crystal & symmetry & theory & remark & calculated VBM–CBM gap [eV] & lab value \\
\hline
Sn$_4$GeTe$_4$Se & R3m & HSE06 hybrid DFT & - & 0.4 & - \\
Zn$_2$GeSe$_4$ & I-4 & DD-r²SCANH with spin-orbit coupling & - & 2.2 & - \\
InZnAg$_3$ & P2$_1$3 & DFT (PBEsol) & - & 0.0 & - \\
double perovskite TiZnGd$_2$O$_6$ & - & r²SCAN+U & - & 3.6 & band gap 3.8 eV (powder, diffuse reflectance) \\
Ga$_2$Mg$_2$S$_5$ & P-3m1 & TASK & - & 2.6 & - \\
Cd$_2$HgMgSe$_4$ & I-42m & HSEsol & - & 1.5 & - \\
Hg$_2$SiO$_4$ & Pnma & HSE06 hybrid DFT & - & 1.9 & - \\
Ra5MoN5 & C2/m & HSE06 hybrid DFT & - & 0.4 & - \\
CuSc$_2$Si$_3$ & P6/mmm & r2SCAN meta-GGA & - & 0.0 & - \\
hexagonal GST & - & HSE06 hybrid DFT & without spin-orbit coupling & 0.0 & optical gap 0.5 eV (hexagonal) \\
thenardite-type silver sulphate & - & an optimally tuned hybrid with spin-orbit coupling & - & 5.0 & band gap 3.86 eV (orthorhombic, powder, 300 K, UV-vis-NIR diffuse reflectance) \\
ErCsO$_2$ & P6$_3$/mmc & GW (G₀W₀@r²SCAN) & 4f levels left out & 4.9 & - \\
Ti$_5$Li$_4$O$_{12}$ & C2/c & HSE06 hybrid DFT & - & 4.4 & Ti5Li4O12 (alloy, Fd-3m): band gap 3.14 eV (film, 295 K, spectroscopic ellipsometry) \\
lutetium scandate (LuScO$_3$) & P6$_3$cm & G0W0 with spin-orbit coupling & - & 5.5 & - \\
IrGaCa$_2$O$_6$ & P2$_1$/c & HSE06 hybrid DFT & - & 1.4 & - \\
Sc$_2$Ba$_2$O$_5$ & Ima2 & HSE06 hybrid DFT & - & 4.2 & - \\